Simulation summary

* Co3NiCu3 (100) surface (I4mm), 5.0 Å thin film: PBEsol DOS near EF (about ±0.2 eV) 1.025 states/eV per atom, spin polarization around the Fermi energy -65.83 %, highest spin moment of any atom 1.828 μ_B
* Cu2HgGeSSe3 (010) surface (Cm), 16.1 Å thin film: HSE12s (remark: doubtful: it includes the strain energy of another functional's geometry) E_surf 0.41 J/m²
* CaMoO4 (P4/nbm): SCAN+rVV10 (remark: doubtful) directionally averaged hole effective mass (harmonic mean) 1.959 m_0
* wurtzite GaP: r²SCAN a 3.843 Å, c lattice constant 6.334 Å; vs observed: GaP (P63mc): a = 3.839, c = 6.34 Å (nanostructure, powder X-ray diffraction)
* CoNiZn2 (Fm-3m), (110) surface, 6.0 Å film: r²SCAN (remark: doubtful) electron work function 4.69 eV
* ordered Hf0.5Ti0.5Se2 (110) surface (Imma), 10.3 Å thin film: HISS computed minimum direct band gap 1.259 eV
* IrBi2 (C2/m): vdW-DF DOS near EF (about ±0.2 eV) 0.503 states/eV per atom
* CsAcS2 (R3m): PET-MAD-S 1.6 (machine-learned potential) bulk elastic modulus 35 GPa
* Sr3PbO5 (P-43m): MACE-MPA-0 (machine-learned potential) Poisson's ratio (Voigt–Reuss–Hill average) 0.403, aggregate compressional wave velocity VP 4.210 km s⁻¹, vt (polycrystal) 1.699 km s⁻¹, θD from elastic constants 214.0 K
* RhPt5 (P4/mmm): PBEsol C33 377.9 GPa, C44 93.96 GPa, Poisson's ratio (Voigt–Reuss–Hill average) 0.366, aggregate compressional wave velocity VP 4.473 km s⁻¹, vt (polycrystal) 2.056 km s⁻¹, θD from elastic constants 281.0 K
* L12 TiCo3: PBEsol+DMFT highest long-lived on-site d-electron moment in the paramagnetic (PM) phase 0.386 μ_B, largest instantaneous d-shell magnetic moment 1.616 μ_B, quasiparticle mass enhancement 1/Z 1.709
* K3Au3As2 (R-3m), Cd-on-Au substitution, site fraction 1/12: HSE06 (remark: doubtful: it includes the strain energy of another functional's geometry) ΔE_sub 1.05 eV